HfSi2V (Pmmm) by AM05 -> computed bandgap energy 0.0 eV
Co6Ge6Zr (P6/mmm), +6.75% [0001]/[1-100] shear strain by PBEsol -> computed bandgap energy 0.0 eV
O10P4SbTa (Pc), -1.5% (010) biaxial strain by PBE -> computed bandgap energy 1.5 eV
InTe (R3m), in the InSe lattice by PBE+D3(BJ) -> computed bandgap energy 0.0 eV [experiment: unstrained InTe (tetragonal TlSe-type, I4/mcm): band gap = 0.4 eV (77 K, scanning tunnelling spectroscopy)]
Bi2Sb2Se3Te3 (Pm), +3% [100]/[010] shear strain by PBE0@PBE -> computed bandgap energy 0.7 eV
ordered Ge0.5Si2.5N4 (Pm), -1.6% (001) biaxial strain by HSE06@PBE -> computed bandgap energy 5.6 eV
AlGa2InSb4 (Pmm2), -1.5% (100) biaxial strain by HSE06@PBE -> computed bandgap energy 0.9 eV
GeSi4Sn (Imm2), -1.5% (001) biaxial strain by HSE06@PBE (remark: doubtful: the step to a band edge, which was taken from another method's bands, may not hold here) -> computed bandgap energy 0.8 eV
CoF2 (P42/mnm) by PBEsol -> computed bandgap energy 0.0 eV
MgSSeZn (P3m1) by PBEsol -> computed bandgap energy 1.7 eV
Sb2SnTe4 (R-3m), -0.8% (0001) biaxial strain by rev-vdW-DF2 (remark: doubtful: the gap is so narrow that the bands may be crossed or inverted) -> computed bandgap energy 0.1 eV
BiSb3Se2Te4, 2D form, +1.6% in-plane uniaxial strain perpendicular to the shortest lattice vector, other dimensions fixed by PBE -> computed bandgap energy 0.6 eV
Li6MoO8Si (Pm) by r2SCAN -> computed bandgap energy 3.0 eV
cubic perovskite CsF3Mg, uniaxial strain ε = -3% along [111] by HSEsol -> computed bandgap energy 8.9 eV
LiAlSn2O6 (R3) by PBE -> computed bandgap energy 2.6 eV
LuNi2B2C (I4/mmm), -0.75% uniaxial strain along [110] by rev-vdW-DF2 -> computed bandgap energy 0.0 eV [experiment: unstrained LuNi2B2C (I4/mmm): band gap = 0 eV (a metal, no gap)]
PdAuBi8 (C222), -1% biaxial strain in the (100) plane by TPSS -> computed bandgap energy 0.0 eV
BaCaO6Ti2 (Amm2) by PBEsol -> computed bandgap energy 2.2 eV
AlB2P3 (Cmcm), 1.5 GPa by rev-vdW-DF2 -> computed bandgap energy 0.2 eV
ilmenite NaBiO3 (R-3) by HSE06@PBE -> computed bandgap energy 2.4 eV [experiment: band gap = 2.53 eV]
NiS (Fm-3m), +1.5% uniaxial strain along [111] by LDA -> computed bandgap energy 0.0 eV [experiment: unstrained NiS (hexagonal NiAs-type, low-temperature phase, P63/mmc): band gap = 0.15 eV (single crystal, optical reflectivity)]
N8TeWZn6 (Pm), uniaxial strain ε = -2.4% along [001] by HSE06@PBE -> computed bandgap energy 2.5 eV
WS2, sheet, +3% biaxial strain in its plane by PBEsol -> computed bandgap energy 0.0 eV
ordered Sc0.6Al0.4N (Immm), +3% [100]/[001] shear strain by r2SCAN -> computed bandgap energy 0.9 eV
La2O9Si3 (P63/m) by revTPSS -> computed bandgap energy 4.7 eV
In4Se3S (P3m1), P3m1 order with 17% unlike pairs by r²SCAN+D4 -> computed bandgap energy 0.8 eV
CGe3Si4 (Amm2), uniaxial strain ε = +0.8% along [010] by GFN1-xTB (tight binding) -> computed bandgap energy 0.0 eV
ordered CdS0.5Se0.5 (P3m1) by HSE06+D3(BJ) -> computed bandgap energy 1.7 eV
BiO6Pb2Ta (Fm-3m) by PBE (remark: doubtful) -> computed bandgap energy 0.7 eV
Ge3HfS2Se6, 2D form by PBE -> computed bandgap energy 0.0 eV
HgBa2CdO4 (P4/mmm), on the lattice of HgBa2CuO4 by RPBE+U -> computed bandgap energy 0.0 eV
CdLi2SiTe4 (I-4) by HSE06 -> computed bandgap energy 2.4 eV